crystal; symmetry; case; theory; result; expt.
NbBe16Sn7Ge8As32; P-4, No. 81; -; r2SCAN meta-GGA; "ρ 5.01 g/cm³; energy relative to the most stable decomposition products 42 meV per atom; atomisation energy per atom 3.55 eV per atom"; -
LiLaSe2; R-3m, No. 166; -; derived from HSE06, and from the study of doping limits (r²SCAN, against HSE06's band edges); energy difference between the n-type and p-type doping limits 1.83 eV; -
orthorhombic NaMnO2; -; -; r²SCAN+U; "ρ 4.23 g/cm³; energy relative to the most stable decomposition products -65 meV per atom"; density 4.2 g/cm³ (β)
LiMgN; Pnma; -; HSE06 hybrid DFT; calculated Eg (direct) 3.48 eV; LiMgN (alloy, Fm-3m): band gap 3.2 eV (photoacoustic spectroscopy)
(0 1 1) marinite Li2Fe(SO4)2 surface; -; -; r²SCAN+U; "adsorption energy for H2O bound to a cationic metal or metalloid centre -1.00 eV; adsorption energy for CO bound to a cationic metal or metalloid centre -0.49 eV; CO adsorption energy minus H2O adsorption energy on a metal/metalloid cation 0.52 eV"; -
FeGaAl; P4/nmm, No. 129; -; r2SCAN meta-GGA; "highest magnetic moment on any atom 1.39 μ_B; μ0M 0.00 T; Fermi-level spin polarization magnitude 0.00 %; energy of the lowest non-ferromagnetic order relative to the ferromagnetic state -146 meV per magnetic atom"; -
KV3O8; P21/m, No. 11; point defect Va_K; the study of a defect (r²SCAN, against HSE06's band edges); defect formation energy at mid-gap under the most favorable growth conditions 1.51 eV; -
K3AlSe3; P21/c, No. 14; -; HSE06 hybrid DFT; calculated bandgap 3.5 eV; -
Mg2HgCdSe4; Pmn21; -; r²SCAN+rVV10; "ρ 5.15 g/cm³; energy relative to the most stable decomposition products 25 meV per atom; atomisation energy per atom 3.02 eV per atom"; -
Mg3ZnTe4; I-42m; (102) surface; RPBE; DFT-RPBE adsorption energy E_ads of H 1.56 eV; -
SiTe; Fmmm, No. 69; -; r²SCAN+D4; atomic volume 33 Å³/atom; -
olivine-type CaYGaO4; Pnma, No. 62; -; HSE06 hybrid DFT; calculated Eg (direct) 5.37 eV; -
Zn2SiSe4; I-4; (112) surface; r²SCAN+rVV10; surface energy γ 0.7 J/m^2; -
geikielite (MgTiO3); R-3, No. 148; -; optB86b-vdW; calculated Eg (direct) 3.62 eV; band gap 3.7 eV (298 K)
La3SnO6; R-3, No. 148; -; G0W0 from r²SCAN (with r²SCAN's spin-orbit coupling added); "calculated direct bandgap Eg,dir (G0W0 with SOC) 4.14 eV; calculated ΔEg (direct minus fundamental, SOC-corrected G0W0) 0.14 eV"; -
ScV3O9; P21/m, No. 11; -; HSE06 hybrid DFT; formation energy from the elements -2.6 eV per atom; -